NbGeP (space group P4/nmm) / HISS / computed band gap: 0.00 eV
tetradymite-type Sb₂SeTe₂ / HSE12s / computed band gap: 0.30 eV [lab value: band gap = 0.34 eV (296 K, optical transmission)]
GaCuHf₂ (space group Fm3̄m) / r²SCAN+SOC / computed band gap: 0.00 eV
rock-salt ScS (space group Fm3̄m), +2.4% axial strain in the [110] direction / LDA / computed band gap: 0.00 eV [lab value: unstrained ScS (Fm-3m): band gap = 0 eV (a metal, no gap)]
InZn₂Mg₃ (space group P4/mmm) / r2SCAN / computed band gap: 0.00 eV
Y₂S₃ (space group R3̄), in the unit cell of Sc₂S₃ / HSE06 / computed band gap: 2.66 eV [lab value: unstrained Y2S3 (monoclinic, P21/m): band gap = 2.58 eV]
CuSrSb (space group P6̄m2) / r2SCAN / computed band gap: 0.00 eV
D022 TiAl3 (space group I4/mmm) / vdW-DF / computed band gap: 0.00 eV [lab value: TiAl3 (phase not stated): band gap = 0 eV (metallic, no gap)]
CsLiMnTe2 (space group I-4m2), +1.6% biaxial strain in the (001) plane / GW (G0W0 from r²SCAN) (remark: not the ground state) / computed band gap: 2.89 eV
Sn₂IrRhBa (space group I4̄m2) / PBEsol / computed band gap: 0.00 eV
ZnBeTe₂ (space group P4̄m2), +0.75% axial strain in the [001] direction / PBEsol / computed band gap: 1.50 eV
Al₃AgP₂Te₂ (space group P4̄m2), in the unit cell of AgAl₃As₂Te₂ / DSH / computed band gap: 1.66 eV